Calculated properties

HSE06+BSE run on Mg2N4SiSn [I-42m, No. 121] finished: RI at 589 nm (incl. excitons) = 2.333
HSE06+BSE run on Al2MgO4 [R3m, No. 160] finished: RI at 589 nm (incl. excitons) = 1.768 [experiment: Al2MgO4 (cubic spinel, Fd-3m): refractive index 1.72 (ceramic)]
HSE06+BSE run on SrCaO2 [R-3m], -1.5% biaxial strain in the (11-20) plane finished: RI at 589 nm (incl. excitons) = 2.032
HSE06+BSE run on B1 MgTe finished: RI at 589 nm (incl. excitons) = 3.462
G0W0+BSE run on AgMgRbTe2 [I-4m2, No. 119] finished: RI at 589 nm (incl. excitons) = 2.664
HSE06+BSE run on monoclinic O4WZn finished: RI at 589 nm (incl. excitons) = 2.365 [experiment: refractive index 2.2]
HSE06+BSE run on AlB2N3 [Cm] finished: RI at 589 nm (incl. excitons) = 2.331
HSE06+BSE run on ordered Mg0.5Zn0.5O [Pmmn, No. 59], (100) in-plane biaxial strain of +1.5%, no out-of-plane cell relaxation finished: RI at 589 nm (incl. excitons) = 1.994
G0W0+BSE run on I3K2Rb [P-3m1, No. 164] finished: RI at 589 nm (incl. excitons) = 1.732
HSE06+BSE run on Al2O4Sr [Pnma, No. 62] finished: RI at 589 nm (incl. excitons) = 1.844 [experiment: Al2O4Sr (P21): refractive index 1.649 (at 589 nm, least principal value)]
HSE06+BSE run on rhombohedral AlLaO3 [R-3c, No. 167], -1.2% uniaxial strain parallel to [1-100] finished: RI at 589 nm (incl. excitons) = 2.153 [experiment: unstrained AlLaO3 (R-3c): refractive index 2 (at 1240 nm, spectroscopic ellipsometry)]
HSE06+BSE run on cotunnite-type O2Zr [Pnma, No. 62] finished: RI at 589 nm (incl. excitons) = 2.456 [experiment: O2Zr (phase not stated): refractive index 2.1 (at 633 nm)]